| crystal | symmetry | system | experiment | method | remark | result |
|---|---|---|---|---|---|---|
| orthorhombic Si2N2O(110) surface | Cmc21 | film thickness 9.4 Å | - | r2SCAN meta-GGA | - | mean distance to the nearest neighbour 1.647 Å; distance between the film's outermost nuclei 7.792 Å; shortest distance between two atoms 1.597 Å |
| triclinic TiVP4O14 | P1 | - | - | WC | doubtful: it includes the strain energy of another functional's geometry | energy of mixing from VP2O7 and TiP2O7 in the P21 structure 1.130 meV/atom |
| monoclinic ZrSnS4 | P2/m | - | - | PBE+D3(BJ) | - | mean spacing of the layers 5.728 Å |
| rhombohedral graphite (C) | - | -0.75% biaxial strain in the (0001) plane | - | MS2 | - | theoretical gap between filled and empty levels 0.052 eV |
| TaNbCN | R3m | (11-20) surface, 7.8 Å film | - | MACE-MPA-0 (machine-learned potential) | - | surface energy 2.24 J/m2 |
| monoclinic ordered Zr0.5Ti0.5O2(001) surface | P2/c | film thickness 5.2 Å | - | GGA-PBE | - | surface energy 0.93 J/m2 |
| tetragonal NbAs(110) surface | I41md | film thickness 8.5 Å | - | r2SCAN meta-GGA | doubtful: the gap is so narrow that the bands may be crossed or inverted | theoretical smallest direct gap 0.162 eV |
| ScZr3Si4 | Imm2 | (100) surface, 9.5 Å film | - | DFT-LDA | - | work function 3.76 eV |
| L12-ordered Fe3Pt | - | point defect Pb_Pt, x_Pb = 25% | - | GGA-PBEsol | - | density of states within about 0.4 eV of the Fermi level 1.138 states/eV per atom; spin polarisation near the Fermi level -34.11 %; net spin moment of the cell 30.67 μB; largest spin moment on one atom 2.474 μB |
| rhombohedral SnBiInTe4 | R3m | two-dimensional crystal, 2L | - | rev-vdW-DF2 | doubtful | ionization potential 4.85 eV |
| monoclinic Ti2CuAl3(010) surface | Cm | film thickness 7.7 Å | - | GGA-PBE | - | mean distance to the nearest neighbour 2.625 Å; distance between the film's outermost nuclei 6.002 Å; shortest distance between two atoms 2.557 Å |
| D024 TiNi3(0001) surface | - | film thickness 6.2 Å | - | GGA-PBEsol | - | work function 5.05 eV |
| trigonal ordered Mg0.25Cd0.25Zn0.5O | P3m1 | - | - | MACE-MPA-0 (machine-learned potential) | - | elastic constant C44 26.90 GPa; Poisson's ratio (Hill average) 0.359; longitudinal speed of sound in a polycrystal 5.399 km/s; transverse speed of sound in a polycrystal 2.532 km/s; elastic Debye temperature 357.3 K |
| gamma-FeSi2(111) surface | - | film thickness 12.4 Å | - | RPBE | - | density of states within about 0.2 eV of the Fermi level 0.814 states/eV per atom; largest spin moment on one atom 0.000 μB |
| AlBNSb | R3m | (11-20) surface, 6.8 Å film | - | DFT-LDA | doubtful: it includes the strain energy of another functional's geometry | surface energy 0.68 J/m2 |
| Nb2SnPtS8 | - | two-dimensional crystal | - | RPBE | doubtful: it includes the strain energy of another functional's geometry | formation energy -0.53 eV/atom |
| tetradymite-type Sb2SeTe2 | R-3m | sheet, 1 layer | bulk Sb2SeTe2 (R-3m): band gap 0.34 eV (296 K, optical transmission) | HSEsol | - | theoretical band gap 0.96 eV |
| hexagonal LaMg2Al3 | P6/mmm | - | - | GGA-PBE | - | density of states within about 0.4 eV of the Fermi level 0.448 states/eV per atom |
| monoclinic ordered GaIn0.5Al0.5O3 | Cm | - | - | GGA-PBEsol | - | density 5.586 g/cm³; mean distance to the nearest neighbour 1.858 Å; lattice constant a 12.53 Å; lattice constant b 3.110 Å; lattice constant c 5.904 Å; β of the conventional cell 102.9 ° |
| monoclinic AuIn2Sb2 | P2/c | - | - | GGA-PBEsol | - | volume 24.4 Å³/atom |
| B2 CoFe(110) surface | Pm-3m | film thickness 10.0 Å | - | GGA-PBE | - | work function 4.87 eV |
| orthorhombic CoPt2Cu(110) surface | Pmmm | film thickness 4.3 Å | - | GGA-PBEsol | doubtful | spin polarisation near the Fermi level -41.28 % |
| GaP | - | (10-10) slab, approximately 10 Å thick | - | PBE0@PBE | - | electron affinity 3.24 eV |
| Cr2Cl3Br3 | - | sheet | - | GGA-PBE | doubtful | electron affinity 4.67 eV |
| monoclinic ordered AlTa0.5Nb0.5O4 | P2 | - | - | GGA-PBEsol | - | volume 10.0 Å³/atom |
| BiSb3S2Te4 | - | sheet | - | TPSS | - | electron effective mass 0.10 m_e |
| rock-salt TiC | Fm-3m | point defect Bi_Ti, 1 out of 16 | - | GGA-PBE | - | density of states within about 0.4 eV of the Fermi level 0.224 states/eV per atom |
| cubic NiTe2 | Pa-3 | point defect Va_Ni^×, in the tellurium-rich limit, using a cell of 24 atoms | - | r2SCAN meta-GGA | doubtful: it includes the strain energy of another functional's geometry | formation energy 0.23 eV |
| Pb3SiC2 | - | point defect B_C (4-fold site) in a sheet, 1 out of 8 | - | GGA-PBE | - | density of states within about 0.4 eV of the Fermi level 0.297 states/eV per atom |
| trigonal PtSeTe | P3m1 | point defect As_Se, 1 out of 9 | - | rev-vdW-DF2 | doubtful: it includes the strain energy of another functional's geometry | substitution energy 0.18 eV |
| tetragonal ordered Sn0.5Si0.5O2 | P-421m | point defect Sn_Si^×, 24-atom supercell, referenced to the pure elements | - | DFT-LDA | doubtful: it includes the strain energy of another functional's geometry | formation energy 4.07 eV |
| triclinic ordered PdTe0.75Se0.25S | P1 | - | - | rSCAN | doubtful: it includes the strain energy of another functional's geometry | formation energy -0.30 eV/atom |